How well do first-principles methods describe C6H9ClN2 (P-1)?

### Volume
| source | value | notes |
|---|---|---|
| r²SCAN+rVV10 | 9.36 Å³/atom | calculated |
| expt. | 10.30 Å³/atom | 296 K, diffraction |